Computed values

We ran HSE06 on SnGe3SSe3 [Pmm2] (+1.5% uniaxial strain along [001]) and found that its calculated band gap is 0.0 eV. We ran PBEsol0 on YScIn2N4 [Cm] (+2% biaxial strain in the (100) plane) and found that its calculated band gap is 2.5 eV. When AlB2N3 [No. 167] is calculated with HSEsol, the calculated band gap is 4.0 eV. We ran revPBE+D3(BJ) on K4CdP2 [R-3m] (+1% uniaxial strain along [0001]) and found that its calculated band gap is 1.1 eV. When Ba3In2O3Se3 [Imm2] is calculated with PBEsol0, the calculated band gap is 1.8 eV. When Si2GeO6 [C2] (-1% biaxial strain in the (001) plane) is calculated with SCAN, the calculated band gap is 5.2 eV. When In2AgNaS4 [No. 12] is calculated with HSE06@PBE, the calculated band gap is 2.0 eV. When spinel Al2CdO4 is calculated with PBEsol+U, the calculated band gap is 2.7 eV. We ran HSE06 on zinc blende SiGe and found that its calculated band gap is 1.1 eV. Experiment gives Si0.5Ge0.5 (alloy, amorphous) an optical gap of 1.45 eV (film, hydrogenated a-Si,Ge:H, about 50 at.% Ge, glow discharge, Tauc plot). When La2K2Si3O10 [No. 139] is calculated with PBE0, the calculated band gap is 5.1 eV. When K2GeF6 [No. 164] is calculated with PBE, the calculated band gap is 6.1 eV. When HgTe [No. 154] is calculated with PBE0, the calculated band gap is 1.7 eV. When HgTe (F-43m) is measured, the band gap is 0 eV (a semimetal, at an unstated temperature). When CaGa2As2 [P21/c] is calculated with WC, the calculated band gap is 1.0 eV. When 312 MAX phase Ti3C2Ge (-1% uniaxial strain along [1-100]) is calculated with PBE, the calculated band gap is 0.0 eV. As measured, unstrained Ti3C2Ge (MAX phase, P63/mmc) has a band gap of 0 eV (a metal, no gap). When PNbSe4 [Cmmm] is calculated with RPBE, the calculated band gap is 0.0 eV. When CdSn2CaO4 [No. 6] is calculated with HSE06@PBE, the calculated band gap is 1.5 eV. When MgCuO2 [No. 123] (on the lattice of CuMnO2) is calculated with PBE, the calculated band gap is 0.0 eV. When Mo2Ta2O11 [No. 166] (at 2 GPa) is calculated with HSE03, the calculated band gap is 3.8 eV. We ran r2SCAN on Ga4CoTh [No. 63] (-3% uniaxial strain along [001]) and found that its calculated band gap is 0.0 eV. As measured, unstrained Ga4CoTh (Cmcm) has a band gap of 0 eV (metallic, no gap). We ran LDA on PbH4 [No. 63] (on the lattice of SnH4) and found that its calculated band gap is 0.0 eV. When SbGaAlP3 [P3m1] is calculated with PBE, the calculated band gap is 0.0 eV. When TaNbS2Se2 [P-6m2] is calculated with optB88-vdW, the calculated band gap is 0.0 eV. We ran HSE06@PBE on HgMgI4 [No. 115] (+1.5% biaxial strain in the (001) plane) and found that its calculated band gap is 2.6 eV. We ran vdW-DF2 on ZrHfAl4C5 [No. 160] (+1.2% biaxial strain in the (0001) plane) and found that its calculated band gap is 0.0 eV.